DFT results

formula  symmetry  case  functional  remark  result  measured
ZnSnO3  R32  neutral F interstitial, 40-atom cell  DD-r2SCANH  doubtful: the k-mesh, or the interpolation on it, may be too coarse  calculated largest energy gap near the Fermi level 3.116 eV  undoped ZnSnO3 (R-3): optical gap 3.7 eV (at an unstated temperature, by optical absorption)
Sc2S3  #70  palladium at the scandium position (PdSc) (site 1 of 2), 1/16 substitution  r2SCAN50  -  calculated largest energy gap near the Fermi level 3.777 eV; calculated highest occupied to lowest unoccupied eigenvalue gap 3.777 eV; net spin magnetic moment per cell 1 μB; maximum spin magnetic moment on a single atom 0.523 μB  undoped Sc2S3 (Fddd): band gap 2.8 eV
LiBa4Ta3O12  Im-3m  neutral O vacancy (5-fold site), 40-atom cell  DD-PBE0  doubtful: the moment doesn't fit the electron count, so bands are partly filled on this k-mesh  calculated largest energy gap near the Fermi level 2.957 eV; calculated highest occupied to lowest unoccupied eigenvalue gap 0.000 eV; net spin magnetic moment per cell 1 μB; maximum spin magnetic moment on a single atom 0.156 μB  -
Rb2As3  Fmmm  -  HSE06  -  calculated largest energy gap near the Fermi level 0.933 eV; calculated highest occupied to lowest unoccupied eigenvalue gap 0.933 eV  -
CdSnCl6  #148  neutral cadmium self-interstitial (Cd_{i}), 32-atom host supercell  HSE06  doubtful  calculated largest energy gap near the Fermi level 1.708 eV  -
InGa2Al3As6  #146  -  HSE06  -  calculated largest energy gap near the Fermi level 1.569 eV; calculated highest occupied to lowest unoccupied eigenvalue gap 1.569 eV  -
KAgSiF6  #149  -  HSE06  -  calculated largest energy gap near the Fermi level 5.371 eV; calculated highest occupied to lowest unoccupied eigenvalue gap 5.371 eV  -
PbCdBr2I2  #12  neutral copper at an interstitial site (Cu_{i}), 36-atom host supercell  vdW-DF2  -  calculated largest energy gap near the Fermi level 1.988 eV; calculated highest occupied to lowest unoccupied eigenvalue gap 0.000 eV  -
low cristobalite (SiO2)  -  carbon at the oxygen position (CO), 6.25% C substitution  rMS-RPBEl  -  calculated largest energy gap near the Fermi level 2.885 eV; calculated highest occupied to lowest unoccupied eigenvalue gap 2.885 eV  undoped SiO2 (phase not stated): band gap 9.0 eV (300 K)
MgGa2Te4  I-4  Ca substituting for Mg, 1 in 5  TM  -  calculated largest energy gap near the Fermi level 1.704 eV; calculated highest occupied to lowest unoccupied eigenvalue gap 1.704 eV  -
AlCl3  -  zinc at the aluminum position (ZnAl) in a sheet, 1/8 substitution  HSE06  -  calculated largest energy gap near the Fermi level 6.308 eV; calculated highest occupied to lowest unoccupied eigenvalue gap 0.163 eV; net spin magnetic moment per cell 1 μB; maximum spin magnetic moment on a single atom 0.183 μB  -
Mg2ScVO6  #146  -  HSE06  -  calculated largest energy gap near the Fermi level 3.816 eV; calculated highest occupied to lowest unoccupied eigenvalue gap 3.816 eV  -